crystal  space group  measured  method  calculated energy gap [eV]
P2TeO7  P21  -  hybrid DFT (HSE06)  5.59
Ba3AsI3  #47  -  hybrid DFT (HSE06)  1.80
KCuI4  #63  -  hybrid DFT (HSE06)  1.90
LaFeO3 (lanthanum orthoferrite)  #159  -  r2SCAN+U  2.32
PbCdInF7  Cm  -  hybrid DFT (HSE06)  5.84
BaTaCN  P4/nmm  -  hybrid DFT (HSE06)  0.00
Cd2AlPN4  #111  -  r2SCANh  1.72
ThMn2Si2  #139  -  hybrid DFT (HSE06)  0.00
TlTaF6  #148  -  r2SCAN+rVV10  5.17
BaSr3S4  Pm-3m  -  r2SCANh  3.34
BaCuAuH  #156  -  DFT (r2SCAN)  0.00
Be2(BF4)F3  #5  -  DFT (r2SCAN)  8.96
Ga3AlO6  #8  Al0.5Ga1.5O3 (alloy, monoclinic beta, C2/m): band gap 5.15 eV (film, XPS energy loss onset)  DFT (r2SCAN)  3.46
K3VS4  I-43m  -  DFT (PBE)  1.50
Ba2SeBr3  #2  -  rev-vdW-DF2  2.01
Ti2CH  #227  -  DFT (r2SCAN)  0.00
Mn2TaAs2F3  #5  -  hybrid DFT (HSE06)  1.51
Cr2SbO6  #163  -  DFT (PBE)  0.00
K2TiS3  #15  -  DFT (PBE)  1.21
BaSrAuCl2F3  #67  -  DFT (r2SCAN)  2.53
LuAgSi  #189  -  DFT (r2SCAN)  0.00
KV2H7  #38  -  DFT (r2SCAN)  1.19
K2LaNpO6  #87  -  hybrid DFT (HSE06)  3.15
Sc2ZnSi2  P4/mbm  -  DFT (r2SCAN)  0.00